Formula & Symmetry & System & Method & Remark & Result & experiment \\
\hline
Y$_2$Se$_2$Te & Immm & - & r2SCAN & - & calculated bandgap energy 1.9 eV & - \\
TaVAu$_6$ & Cmmm & - & r2SCAN & - & formation energy 0.0 eV per atom & - \\
spinel magnesium scandium selenide & - & - & evGW0@r2SCAN & - & calculated lowest direct band-gap energy E$_{dir}$ 2.805 eV & optical gap = 2.3 eV (a weak edge, below a stronger one near 2.8 eV, at 295 K, from a Tauc plot of absorption, on a powder) \\
Ba$_2$Mn$_2$Ni$_2$SbAs$_3$ & C2 & - & SevenNet-l3i5 (machine-learned potential) & - & bulk modulus B$_0$ 47 GPa & - \\
Rb3Na2I5 & Immm & - & mBEEF & - & formation energy -1.7 eV per atom & - \\
Fr$_2$Se$_3$ & Cmc2$_1$ & - & r2SCAN & - & electron band mass 0.53 mₑ & - \\
MgGeAsP & I212121 & - & r2SCAN & - & hole eff. mass (directional harmonic avg.) 0.259 mₑ; highest Gamma-point phonon wavenumber of the calculated cell 366.0 cm-1; MgGeP$_2$–MgGeAs$_2$ mixing energy (I$\bar{4}$2d endmembers as reference) 4.462 meV/atom & - \\
Cs$_3$KAu$_2$P$_2$ & Pm & - & vdW-DF & - & electron band mass 0.38 mₑ & - \\
MoRu & Pmma & - & optB88-vdW & - & DOS near E$_F$ (about ±0.2 eV) 1.266 states/eV per atom; ⟨v$_F$⟩ 3.530 10⁵ m/s & - \\
SrGa6 & P4/mmm & - & PBEsol & - & DOS near E$_F$ (about ±0.2 eV) 0.328 states/eV per atom & - \\
Sc$_2$HfZn & P4/mmm & - & mBEEF & - & DOS near E$_F$ (about ±0.2 eV) 0.931 states/eV per atom; ⟨v$_F$⟩ 2.383 10⁵ m/s & - \\
BeZn$_3$STe$_3$ & R3m & - & r2SCAN0 & - & calculated lowest direct band-gap energy E$_{dir}$ 3.200 eV & - \\
TiHf2S4Se2 & P-3m1 & - & HISS & - & calculated lowest direct band-gap energy E$_{dir}$ 1.094 eV & - \\
GaNbO$_4$ (gallium niobate) & C2/m & (001) biaxial strain, ε$_∥$ = +1.5%, ε$_⊥$ = 0 & HSE06 & - & calculated lowest direct band-gap energy E$_{dir}$ 5.297 eV & - \\
NbFe4Au & F-43m & - & PBEsol & - & cell volume per atom 13 Å^3/atom & - \\
Zn$_4$HfSn$_3$O$_{12}$ & P$\bar{1}$ & - & r2SCAN & - & highest Gamma-point phonon wavenumber of the calculated cell 734.1 cm-1 & - \\
Bi$_3$SbTe$_4$I$_4$ & P3m1 & - & LDA & - & cell volume per atom 36 Å^3/atom & - \\
Ag$_2$ScBO$_4$ & I$\bar{4}$ & - & vdW-DF-cx & - & calculated bandgap energy 0.9 eV & - \\
Y$_2$OSeF$_2$ & R$\bar{3}$m & - & SevenNet-l3i5 (machine-learned potential) & - & bulk modulus B$_0$ 104 GPa & - \\
SrMgZn$_2$ & R$\bar{3}$m & - & HISS & - & calculated bandgap energy 0.0 eV & - \\
V$_2$Al & Cmcm & - & HSE06 & - & formation energy -0.2 eV per atom & - \\
Cd$_6$S$_2$Te$_3$Se & Cm & - & HSE06 & - & calculated bandgap energy 1.0 eV & - \\
Pd$_4$Ge & P2/m & - & r2SCAN+SOC & - & DOS near E$_F$ (about ±0.4 eV) 0.455 states/eV per atom & - \\
In4GaAs4Sb & I-4m2 & +1.5% biaxial strain in the (001) plane, other dimensions held & r2SCAN & without LO-TO splitting & highest optical phonon frequency at Γ 230 cm-1 & - \\
MgCd$_2$HgS$_4$ & Pm & - & r2SCAN & - & min. optical phonon freq. at Γ (imag. as negative) 28.76 cm-1; mean electronic dielectric constant ε$_∞$ 5.474; zero-frequency electronic refractive index (directional average) 2.340 & - \\
C15 CaRh$_2$ & - & - & r2SCAN & - & density 7.737 g/cc; average nearest-neighbor distance 2.805 Å; a 7.502 Å; avg. NN distance at the Ca site (16 neighbors) 3.145 Å & a = 7.525 Å (C15) \\
TaNb2WO6 & R3 & - & LDA & doubtful: it includes the strain energy of another functional's geometry & formation energy -2.4 eV per atom & - \\
TaPt & P4/nmm & (100) in-plane biaxial strain of -3% & PET-OMat-S (machine-learned potential) & without LO-TO splitting & highest optical phonon frequency at Γ 186 cm-1 & - \\
HfZrIr$_2$As$_2$ & P$\bar{4}$m2 & - & PBEsol+U & - & min. optical phonon freq. at Γ (imag. as negative) 105.7 cm-1 & - \\
CoPt$_7$ & I4/mmm & - & MACE-MPA-0 (machine-learned potential) & - & formation energy 0.0 eV per atom & - \\
monoclinic WTa$_{2}$CN$_{2}$ & No. 8 & - & PBEsol & - & DOS near E$_F$ (about ±0.2 eV) 0.083 states/eV per atom; Voigt–Reuss–Hill shear modulus 261.8 GPa; aggregate Young's modulus Y (VRH) 636.2 GPa; directionally averaged resistivity–mean free path product 81.03 10⁻¹⁶ Ω m²; VRH Poisson's ratio 0.215; longitudinal sound speed in the polycrystalline material 6.852 km s⁻¹ & - \\
ScIn$_2$AlO$_6$ & C2/m & - & MACE-MPA-0+D3(BJ) (machine-learned potential) & - & min. optical phonon freq. at Γ (imag. as negative) 51.71 cm-1 & - \\